When AlB2-type magnesium diboride (space group P6/mmm) (-1% uniaxial strain along [11-20]) is calculated with PBEsol, the volume is 9.4 A^3/atom. Experiment gives unstrained MgB2 (P6/mmm) a volume of 9.68 Å³/atom (diffraction).
We ran MACE-MPA-0 (machine-learned potential) on cubic Ba2 O6 Ru1 Ta1 (space group Fm-3m) and found that its Hill shear modulus is 69.13 GPa, its Young's modulus (Voigt–Reuss–Hill average) is 181.6 GPa, its Poisson's ratio (Hill) is 0.314, its aggregate compressional wave velocity VP is 5.700 km/s, its polycrystalline transverse sound velocity is 2.970 km/s and its θD from elastic constants is 412.2 K.
We ran r2SCAN on Nb2CGa MAX phase (space group P6_3/mmc) and found that its ΔHf is -0.64 eV/atom.
When rhombohedral Al1 Ga1 Sb2 (space group R3m) is calculated with PET-OMAD-S (machine-learned potential), the volume is 28.8 A^3/atom.
When CsCl-type CaPd is calculated with r2SCAN, the volume is 21.5 A^3/atom.
We ran PBEsol on rhombohedral germanium carbide (GeC) (space group R-3m) (+1.2% uniaxial strain along [0001]) and found that its elastic constant C13 is 27.76 GPa, its elastic constant C33 is 389.7 GPa, its elastic constant C44 is 95.97 GPa, its energy difference ΔE with respect to the unstrained lattice is 2.145 meV atom⁻¹, its uniaxial stress (tension positive) is 4.844 GPa and its Poisson's ratio (Hill) is 0.169.
When antifluorite Na2Se (space group Fm-3m) (-1.5% uniaxial strain along [001]) is calculated with LDA, the energy difference ΔE with respect to the unstrained lattice is 0.900 meV atom⁻¹ and the uniaxial stress (tension positive) is -0.620 GPa.
We ran SevenNet-l3i5+D3(BJ) (machine-learned potential) on tetragonal Al2 N4 Sc1 Y1 (space group P4mm) and found that its minimum optical phonon frequency ω_min at the Γ point (imaginary modes negative) is -257.8 cm⁻¹.
We ran GW (G0W0@LDA) on marcasite-type ruthenium diarsenide and found that its theoretical bandgap energy is 0.78 eV. As measured, RuAs2 (Pnnm) has an optical gap of 0.8 eV (300 K, direct, approximate).
We ran PET-OMAD-S (machine-learned potential) on half-Heusler magnesium silver antimonide and found that its bulk modulus is 62 GPa.
We ran LDA on tetragonal B1 C2 Pd2 (space group I4/mmm) and found that its volume is 10.0 A^3/atom.
We ran GW (G0W0@PBE) on rhombohedral magnesium cyanamide (MgCN2) (space group R-3m) (+2.4% biaxial strain in the (0001) plane) and found that its theoretical Eg (direct) is 6.403 eV.
When hexagonal Ba1 Li5 (space group P6/mmm) is calculated with PBEsol (remark: doubtful), the λ is 0.440.
When indium phosphide (InP) is calculated with PBE, the average electron effective mass is 0.04 m_e. Measurements on it find an electron mass of 0.08 m_e (300 K).
When rock-salt zirconium carbide (space group Fm-3m) is calculated with PBEsol, the ρ is 6.741 g/cm3, the average distance from each atom to its closest neighbor is 2.334 Å, the a-axis length is 4.668 Å and the avg. NN distance at the Zr site (6 neighbors) is 2.334 Å. Experiment gives it a density of 6.63 g/cm³ (NaCl type, theoretical density) and a = 4.698 Å (cubic).
We ran PBEsol on ZrTaB2 (space group P4/mmm) (on the lattice of ZrTaC2) and found that its density of states N(E) averaged over approximately EF ± 0.2 eV is 0.283 states/eV per atom, its average vF is 8.267 10⁵ m/s, its orientationally averaged unscreened plasma frequency is 6.722 eV, its ħω_p,ab is 6.704 eV, its bare c-axis plasma frequency ωp,c is 6.758 eV and its ρ0λ averaged over transport directions is 9.264 10⁻¹⁶ Ω m².